Computed values

Q: What does r²SCAN+rVV10 give for Na2ZnSiS4 in Pc, No. 7?
A: The average volume per atom is 21.4 A^3/atom.

Q: What does r2SCAN give for RbPdAuCl4 in P21/c, No. 14?
A: The average volume per atom is 28.4 A^3/atom.

Task: estimate the PBE result for Rb4PdSn4 in C2/c, No. 15.
Answer: average volume per atom 39.9 A^3/atom

Task: estimate the HSE06 result for Cd3TiO5 in P3m1, No. 156.
Answer: average volume per atom 12.6 A^3/atom

Q: What does r²SCAN+rVV10 give for RaAg2Hg2S4 in P4/nbm, No. 125?
A: The average volume per atom is 28.6 A^3/atom.

Q: What does r²SCAN+rVV10 give for ordered Na0.5Li0.5BeF3 in C2/c, No. 15?
A: The average volume per atom is 9.6 A^3/atom.

As measured, TmTl (Pm-3m) has a volume of 25.55 Å³/atom (diffraction).
Q: What does PBE give for B2 TmTl?
A: The average volume per atom is 26.6 A^3/atom.

Task: estimate the r²SCAN+rVV10 result for Cs2GeXeF6 in I4/mmm, No. 139.
Answer: average volume per atom 21.8 A^3/atom

Task: estimate the PBE result for YNi2Ge2 in I4/mmm, No. 139 (NSP calculation).
Answer: average volume per atom 16.3 A^3/atom

When MnGa2S4 (C2/c) is measured, the volume is 20.77 Å³/atom (diffraction).
Q: What does PBE give for defect chalcopyrite manganese thiogallate?
A: The average volume per atom is 22.3 A^3/atom.

Task: estimate the r²SCAN+U result for LiNi3Si2O8 in R-3m.
Answer: average volume per atom 9.1 A^3/atom

Task: estimate the PBE result for MoCl3·H2O in P-1, No. 2.
Answer: average volume per atom 20.2 A^3/atom

Task: estimate the HSE06 result for Mg2ZnN2 in C2/m, No. 12.
Answer: average volume per atom 11.9 A^3/atom

Q: What does r2SCAN give for MgCuZn in Imma, No. 74?
A: The average volume per atom is 14.8 A^3/atom.

Task: estimate the r²SCAN+rVV10 result for TaI3Br in C2/m.
Answer: average volume per atom 34.7 A^3/atom

Q: What does r²SCAN+U give for BaLaCoPtO6 in R-3, No. 148?
A: The average volume per atom is 13.2 A^3/atom.

Task: estimate the HSE06 result for CaAl2P2 in P63/mmc, No. 194.
Answer: average volume per atom 21.3 A^3/atom

Q: What does r²SCAN+U give for cesium silver iron chloride double perovskite?
A: The average volume per atom is 27.3 A^3/atom.

Task: estimate the r2SCAN result for CuReO4 (copper(I) perrhenate) in P-1, No. 2 (NSP calculation).
Answer: average volume per atom 33.3 A^3/atom

Experiment gives CsCrCl3 (P63mc) a volume of 28.38 Å³/atom (diffraction).
Q: What does r2SCAN give for CsCrCl3 in C2/c?
A: The average volume per atom is 28.5 A^3/atom.

Experimentally, Li2GeF6 (P321) has a volume of 10.48 Å³/atom (diffraction).
Q: What does r2SCAN give for Li2GeF6 in P321?
A: The average volume per atom is 10.3 A^3/atom.

Q: What does r2SCAN give for ordered Ba0.5Ca0.5SO4 in P321, No. 150?
A: The average volume per atom is 15.7 A^3/atom.

Task: estimate the r²SCAN+rVV10 result for Cs2KScBr6 in Fm-3m, No. 225.
Answer: average volume per atom 36.8 A^3/atom

As measured, SrCrF4 (I4/mcm) has a volume of 14.64 Å³/atom (diffraction).
Q: What does r2SCAN give for SrCrF4 in I4/mcm, No. 140?
A: The average volume per atom is 14.7 A^3/atom.

Q: What does r2SCAN give for SrAlSnH in P3m1, No. 156?
A: The average volume per atom is 22.4 A^3/atom.

Q: What does r2SCAN give for La2Rh3Ir3B4 in P6/mmm, No. 191?
A: The average volume per atom is 13.8 A^3/atom.

Q: What does r²SCAN+rVV10 give for Zr2Te3Cl4 in Cm, No. 8?
A: The average volume per atom is 30.5 A^3/atom.

Q: What does r2SCAN give for La3Re5Si7 in Pmm2, No. 25?
A: The average volume per atom is 18.5 A^3/atom.

Q: What does r2SCAN give for Rb2AgSb in Cmcm, No. 63?
A: The average volume per atom is 38.1 A^3/atom.

Measurements on PdCl2 (Pnnm) find a volume of 23.33 Å³/atom (diffraction).
Q: What does r²SCAN+rVV10 give for beta-palladium chloride?
A: The average volume per atom is 22.8 A^3/atom.

Task: estimate the r2SCAN result for Cs2CuAs in Cmcm, No. 63.
Answer: average volume per atom 35.0 A^3/atom

Q: What does r2SCAN give for HfCo2OsB2 in P6/mmm?
A: The average volume per atom is 10.9 A^3/atom.